Computed values

GGA-PBEsol run on NbMoN (P3m1, no. 156) finished: volume = 12.7 Å³ per atom
HSE06@PBE run on LuYO3 (P3m1), on the lattice of LaYO3 finished: computed band gap = 5.24 eV
GFN1-xTB (tight binding) run on InP, at 4 GPa finished: volume = 25.3 Å³ per atom; vs experimental value: InP (F-43m) at ambient pressure: volume = 25.03 Å³/atom (diffraction)
PET-OMat-S (machine-learned potential) run on Al2PAs (R-3m, no. 166) finished: shear modulus (Hill average) = 48.26 GPa, Young's modulus (Hill average) = 124.0 GPa, elastic constant C11 = 155.4 GPa, elastic constant C12 = 59.81 GPa, elastic constant C13 = 69.96 GPa, elastic constant C33 = 156.1 GPa
GGA-PBE run on HgAl2S4 (I-4) finished: volume = 23.5 Å³ per atom; vs experimental value: volume = 22.07 Å³/atom (diffraction)
HSE06@PBE run on α-GeTe (R3m, no. 160), -1.6% biaxial strain in the (0001) plane finished: computed smallest direct gap = 1.067 eV
GGA-PBEsol run on TaNbC2 (P-6m2) finished: density of states within about 0.2 eV of the Fermi level = 0.441 states/eV per atom, mean Fermi velocity = 6.030 10⁵ m/s, Drude plasma energy (mean over directions) = 6.360 eV, Drude plasma energy (in the basal plane) = 5.575 eV, Drude plasma energy (along c) = 7.695 eV, resistivity times mean free path, ρλ (mean over directions) = 8.501 10⁻¹⁶ Ω m²
GGA-PBEsol run on alpha-Li2O, -2% biaxial strain in the (001) plane finished: volume = 7.7 Å³ per atom; vs experimental value: unstrained Li2O (Fm-3m): volume = 8.22 Å³/atom (diffraction)
RPBE run on zinc-blende ZnO, +1.5% biaxial strain in the (111) plane finished: computed band gap = 0.60 eV; vs experimental value: unstrained ZnO (zinc blende, F-43m): band gap = 3.27 eV
MACE-MPA-0 (machine-learned potential) run on In2NAs (P-4m2, no. 115) finished: volume = 21.8 Å³ per atom
GGA-PBEsol run on NiAs-type NiTe finished: elastic constant C13 = 82.70 GPa, elastic constant C33 = 177.0 GPa, elastic constant C44 = 32.84 GPa, Poisson's ratio (Hill average) = 0.352, longitudinal speed of sound in a polycrystal = 4.427 km/s, transverse speed of sound in a polycrystal = 2.115 km/s
GGA-PBEsol run on WVGeSi3 (P4mm) finished: phonon-limited resistivity at 300 K = 18.2 μΩ cm
GGA-PBEsol run on LuLi (Pm-3m, no. 221), on the lattice of LuAu (remark: doubtful) finished: transverse speed of sound in a polycrystal = 1.871 km/s, elastic Debye temperature = 224.5 K
LDA run on CdAlInSe4 (I-4) finished: electron effective mass = 0.13 electron masses
r²SCAN run on Hf2CN (R3m, no. 160) finished: density of states within about 0.2 eV of the Fermi level = 0.301 states/eV per atom, mean Fermi velocity = 5.570 10⁵ m/s, Drude plasma energy (mean over directions) = 4.264 eV, Drude plasma energy (in the basal plane) = 4.154 eV, Drude plasma energy (along c) = 4.476 eV, resistivity times mean free path, ρλ (mean over directions) = 16.40 10⁻¹⁶ Ω m²
WC run on YAl2 (Fd-3m) finished: computed band gap = 0.00 eV; vs experimental value: band gap = 0 eV (a metal, no gap)
PET-MAD-S 1.6 (machine-learned potential) run on Si2As2O (Cmc2_1, no. 36) finished: volume = 20.4 Å³ per atom
GGA-PBEsol run on cubic CeO2, +2% uniaxial strain along [111] (remark: without LO-TO splitting) finished: highest zone-center phonon = 431 cm⁻¹; vs experimental value: unstrained CeO2 (cubic fluorite, Fm-3m): highest zone-centre phonon = 464 cm⁻¹ (ceramic, 300 K, Raman scattering)
r²SCAN run on TaVC (P3m1) finished: volume = 12.4 Å³ per atom
GW (G₀W₀@PBE) run on antifluorite Na2Se, +2% biaxial strain in the (110) plane, other dimensions held finished: computed band gap = 3.45 eV
GGA-PBE run on rock-salt HfN finished: density of states within about 0.2 eV of the Fermi level = 0.311 states/eV per atom, mean Fermi velocity = 10.71 10⁵ m/s, Drude plasma energy (mean over directions) = 9.139 eV, resistivity times mean free path, ρλ (mean over directions) = 6.586 10⁻¹⁶ Ω m²; vs experimental value: HfN (Fm-3m): plasma energy = 7.3 eV (film, 295 K, Drude-Lorentz fit to published optical spectra)
TASK run on TiPdGe (F-43m, no. 216), at 5 GPa finished: computed band gap = 0.88 eV
HSE06@PBE run on beta-cristobalite SiO2 (I-42d, no. 122) finished: computed smallest direct gap = 7.691 eV; vs experimental value: SiO2 (P42/mnm): optical gap = 8.75 eV (single crystal, 290 K, optical absorption threshold)
PET-MAD-S 1.6 (machine-learned potential) run on 3C-SiC (F-43m), -1.2% uniaxial strain along [110] finished: volume = 10.3 Å³ per atom; vs experimental value: unstrained SiC (F-43m): volume = 10.35 Å³/atom (diffraction)
GGA-PBEsol run on Ta2AsP (Pc, no. 7) finished: formation energy = -0.79 eV per atom
LDA run on AlAs, +4.5% uniaxial strain along [001], other dimensions held (remark: without LO-TO splitting) finished: highest zone-center phonon = 346 cm⁻¹; vs experimental value: unstrained AlAs (zinc blende, F-43m): highest zone-centre phonon = 363 cm⁻¹ (Raman)
bond-order (force field) run on Cd4TeSe3 (P-43m, no. 215) finished: energy of mixing from CdTe and CdSe in the F-43m structure = 4.681 meV/atom
r²SCAN run on rock-salt HfC (Fm-3m, no. 225), at 16 GPa finished: volume = 11.8 Å³ per atom
GGA-PBEsol run on ZnHgSe2 (P-4m2) finished: bulk modulus = 57 GPa
GGA-PBE run on CuAl2 (P-3m1, no. 164), on the lattice of NiAl2 finished: density of states within about 0.2 eV of the Fermi level = 0.229 states/eV per atom
PET-OMAD-S (machine-learned potential) run on Ga2AlAs3 (I-4m2, no. 119) (remark: without LO-TO splitting) finished: highest zone-center phonon = 364 cm⁻¹
PET-OMAD-S (machine-learned potential) run on pyrite-type RuS2 (Pa-3, no. 205) finished: shear modulus (Hill average) = 119.5 GPa, Young's modulus (Hill average) = 291.3 GPa, elastic constant C11 = 397.2 GPa, elastic constant C12 = 60.16 GPa, elastic constant C44 = 94.67 GPa, Poisson's ratio (Hill average) = 0.219